Computed values

With HSE, we obtain for monoclinic C8H12CuN2O8S2 (No. 14) a theoretical band gap E_g of 4.2 eV.
Calculations on monoclinic Nb4Mo2Al3C3 (No. 15) with r²SCAN yield a theoretical band gap E_g of 0.0 eV.
With r²SCAN, we obtain for CoPt2Zn (Pmmm) a theoretical band gap E_g of 0.0 eV.
Calculations on rhombohedral PtBr2 (No. 166) with HSE yield a theoretical band gap E_g of 2.7 eV.
Calculations on tetragonal YAsTe (No. 129) with HSE yield a theoretical band gap E_g of 0.0 eV.
Calculations on trigonal KTlF4 (No. 144) with HSE yield a theoretical band gap E_g of 4.4 eV.
With r²SCAN, we obtain for triclinic Al23B50 (No. 2) a theoretical band gap E_g of 0.0 eV.
Calculations on triclinic C36H36N2Si2 (No. 2) with HSE yield a theoretical band gap E_g of 2.2 eV.
With r²SCAN+U+rVV10, we obtain for monoclinic Rb3MnCl6 (No. 14) a theoretical band gap E_g of 0.6 eV.
With HSE, we obtain for orthorhombic LaNbN2 (No. 62) a theoretical band gap E_g of 0.0 eV.
With HSE, we obtain for rhombohedral KNa2PrCl6 (No. 146) (remark: 4f levels left out) a theoretical band gap E_g of 6.5 eV.
Calculations on Ta3InC2 (P63/mmc) with r²SCAN yield a theoretical band gap E_g of 0.0 eV.
Calculations on orthorhombic Cu2HgSnS4 (No. 31) with HSE yield a theoretical band gap E_g of 0.7 eV. Experiment gives Cu2HgSnS4 (I-42m) a band gap of 0.83 eV (powder, UV/Vis/NIR diffuse reflectance).
Calculations on rhombohedral Ce3AmZr4O14 (No. 166) with HSE yield a theoretical band gap E_g of 2.5 eV.
Calculations on monoclinic RbK2PaS4 (No. 10) with HSE yield a theoretical band gap E_g of 2.7 eV.
With HSE, we obtain for monoclinic Na3Ni(CO3)(PO4) (No. 11) a theoretical band gap E_g of 5.6 eV.
Calculations on monoclinic Mo2Co3Ir3 (No. 6) with r²SCAN yield a theoretical band gap E_g of 0.0 eV.
Calculations on Fe2RuIr6 (P-1) with HSE yield a theoretical band gap E_g of 0.0 eV.
With HSE, we obtain for orthorhombic Rb2TlS2 (No. 36) a theoretical band gap E_g of 0.0 eV.
Calculations on MnO2 (R-3m) with r²SCAN+U+rVV10 yield a theoretical band gap E_g of 2.3 eV. In experiments on MnO2 (phase not stated), the band gap is 0.25 eV.
With HSE, we obtain for orthorhombic K2MoOCl5 (No. 62) a theoretical band gap E_g of 3.1 eV.
With HSE, we obtain for monoclinic C7H5Cl2O2Re (No. 11) a theoretical band gap E_g of 2.9 eV.
With r²SCAN, we obtain for tetragonal YPdZnGa2 (No. 119) a theoretical band gap E_g of 0.0 eV.
Calculations on trigonal FrCe(SO4)2 (No. 147) with HSE yield a theoretical band gap E_g of 4.9 eV.
With r²SCAN, we obtain for monoclinic Tl4UO2(CO3)3 (No. 15) a theoretical band gap E_g of 2.1 eV.
Calculations on rhombohedral CaMn(BO3)2 (No. 148) with r²SCAN+U yield a theoretical band gap E_g of 2.6 eV.
Calculations on orthorhombic Rb2AgVS4 (No. 70) with HSE yield a theoretical band gap E_g of 2.4 eV.
With HSE, we obtain for orthorhombic LaMg2GeN (No. 63) a theoretical band gap E_g of 0.0 eV.
Calculations on Y4AuAl12 (Im-3m) with r²SCAN yield a theoretical band gap E_g of 0.0 eV.
With HSE, we obtain for trigonal Ba3PbHf2O9 (No. 164) a theoretical band gap E_g of 4.5 eV.
Calculations on orthorhombic CaLa2Se4 (No. 63) with HSE yield a theoretical band gap E_g of 1.9 eV.
With HSE, we obtain for Au2InAlSe4 (I-4) a theoretical band gap E_g of 0.5 eV.